Computed values

Task: estimate the GGA-PBEsol result for IrMoO8Ru2 (space group Pm) (remark: doubtful: the cell isn't fully relaxed).
Answer: volume 11 A^3/atom

Task: estimate the MACE-MPA-0 (machine-learned potential) result for TiAl5 (space group P-62m).
Answer: volume 16 A^3/atom

Task: estimate the GFN1-xTB (tight binding) result for ordered GaP0.75As0.25 (space group Pmm2).
Answer: volume 23 A^3/atom

Q: What does GFN1-xTB (tight binding) give for ordered Al0.75Ga0.25P (space group P-43m)?
A: The volume is 22 A^3/atom.

Task: estimate the GGA-PBEsol result for Mo2TaTi (space group Imm2).
Answer: volume 16 A^3/atom

Task: estimate the r²SCAN result for Hf8Zr4AlGa3 (space group Fmm2).
Answer: volume 21 A^3/atom

Q: What does DFT-LDA give for CuAu-ordered InGaSb2 (space group P-4m2)?
A: The volume is 31 A^3/atom.

Task: estimate the r²SCAN result for ordered Zr0.5Ti0.5Si2 (space group F222).
Answer: volume 15 A^3/atom

Task: estimate the RPBE result for CdZn2O3 (space group Cm).
Answer: volume 14 A^3/atom

In experiments on GeO2 (P42/mnm), the volume is 9.22 Å³/atom (diffraction).
Q: What does PET-MAD-S 1.6 (machine-learned potential) give for α-cristobalite germanium(IV) oxide?
A: The volume is 15 A^3/atom.

Q: What does GGA-PBE give for BiSbSeTe2 (space group Cm)?
A: The volume is 34 A^3/atom.

Task: estimate the PET-OMAD-S (machine-learned potential) result for AsCdP (space group I212121).
Answer: volume 23 A^3/atom

Task: estimate the PBE+D3(BJ) result for Hf3S2Se2Te2 (space group C2/m).
Answer: volume 25 A^3/atom

Q: What does PET-MAD-S 1.6 (machine-learned potential) give for AuInSn (space group R-3m)?
A: The volume is 25 A^3/atom.

Task: estimate the GGA-PBE result for Hg4ZnTe5 (space group I-4m2).
Answer: volume 35 A^3/atom

Q: What does GGA-PBE give for TiTaRe2 (space group Fm-3m)?
A: The volume is 16 A^3/atom.

Q: What does r²SCAN give for Hf4Ti3IrSi8 (space group Pm)?
A: The volume is 16 A^3/atom.

Task: estimate the PET-OMAD-S+D3(BJ) (machine-learned potential) result for AlAs3Ga2In3P3 (space group P31m).
Answer: volume 23 A^3/atom

Task: estimate the MACE-MPA-0 (machine-learned potential) result for AlGaIn2O6 (space group R3).
Answer: volume 11 A^3/atom

Q: What does GGA-PBE give for CN2Ti3 (space group P21/m)?
A: The volume is 10 A^3/atom.

As measured, MgGeO3 (C2/c) has a volume of 10.88 Å³/atom (293 K, diffraction).
Task: estimate the rigid-ion Morse (force field) result for clinoenstatite-type magnesium metagermanate.
Answer: volume 12 A^3/atom

Task: estimate the GGA-PBEsol result for ilmenite zinc tin trioxide.
Answer: volume 11 A^3/atom

Task: estimate the GGA-PBE result for MgZnO2 (space group P4/mmm).
Answer: volume 10 A^3/atom

Task: estimate the GGA-PBEsol result for HfTiSi2 (space group R-3m).
Answer: volume 17 A^3/atom